Calculated properties

LDA run on Mn2Bi2O3Se2 in No. 139, ε = +3% along [100], all other strain components zero (remark: not the ground state) finished: magnetic moment = 0.97 μB per atom
PBEsol run on YAlO3 (yttrium orthoaluminate) in No. 167 finished: min. optical phonon freq. at Γ (imag. as negative) = 12.47 1/cm, average high-frequency dielectric constant = 4.278, n∞ (orientational average) = 2.068, optical birefringence (extraordinary minus ordinary) = -0.048 [expt.: YAlO3 (Pnma): refractive index 1.938 (at 589 nm), size of the birefringence 0.017 (single crystal, at 589 nm); YAlO3 (orthorhombic distorted perovskite (Pbnm), Pnma): electronic permittivity 3.625 (single crystal, along b, 300 K, spectroscopic ellipsometry)]
r²SCAN run on Sn3S2Se in P-3m1 finished: Hill-averaged shear modulus GH = 31.68 GPa, polycrystalline Young's modulus (Hill) = 79.97 GPa, c11 = 96.03 GPa, c12 = 29.79 GPa, c13 = 42.62 GPa, c33 = 81.86 GPa
MACE-MPA-0 (machine-learned potential) run on Fe2CuAuSb2 in No. 115 finished: c11 = 87.87 GPa, c12 = 106.3 GPa, c13 = 70.72 GPa, c33 = 154.7 GPa, c44 = 31.03 GPa
PBEsol run on Mo3WSe2Te6 in No. 187 (remark: doubtful: it includes the strain energy of another functional's geometry) finished: heat of formation = -0.29 eV/atom
r²SCAN run on Ti3Pt3GeSi2 in P-62m, +2% biaxial strain in the (0001) plane, other dimensions held finished: mean nearest-neighbour (NN) spacing = 2.539 Å, minimum distance from Ge to its nearest neighbors = 2.614 Å, maximum first-shell bond length around germanium = 2.727 Å
PBEsol run on BiSb3Se2Te4, freestanding sheet, uniaxial strain εxx = -0.5%, x ∥ shortest lattice vector finished: E_vac − E_CBM = 4.41 eV
PBEsol run on SiGe3 in P-4m2 (remark: without LO-TO splitting) finished: highest Γ-point phonon frequency = 392 1/cm
MACE-MPA-0 (machine-learned potential) run on FeLi2P2S6 in No. 149, +0.5% biaxial strain parallel to (0001) finished: strain-induced change in total energy = 0.296 meV atom⁻¹, half-trace of the in-plane stress tensor (compression negative) = 0.500 GPa
PBE+D3(BJ) run on SnZrS2Se2 in No. 156, uniaxially strained by -2% along [1-100] finished: unit-cell parameter a = 3.668 Å, c = 11.86 Å, ρ_calc = 5.131 g/cm³, mean nearest-neighbour (NN) spacing = 2.600 Å, minimum distance from Sn to its nearest neighbors = 2.576 Å, maximum first-shell bond length around tin = 2.691 Å
PET-OMat-S (machine-learned potential) run on Nb3Ta3Sb2 in No. 25 finished: Hill-averaged shear modulus GH = 70.15 GPa, polycrystalline Young's modulus (Hill) = 184.6 GPa
PBE0 run on NbTaK2O6 in No. 225 finished: calculated Eg^dir = 3.843 eV
PBE run on Pb4Pd in No. 68, uniaxially strained by +1% along [010] (remark: doubtful) finished: average DOS within approximately ±0.2 eV of the Fermi level = 0.507 states/eV per atom
PBEsol run on LiSbS2 in No. 15, uniaxially strained by +1.6% along [010] finished: calculated band gap = 0.00 eV
PBEsol run on Al3P2As in No. 156 (remark: doubtful: it includes the strain energy of another functional's geometry) finished: heat of formation = -0.52 eV/atom
LDA run on rocksalt sodium chloride finished: static εr = 5.5 [expt.: static permittivity 5.9 (rocksalt, at 1 kHz)]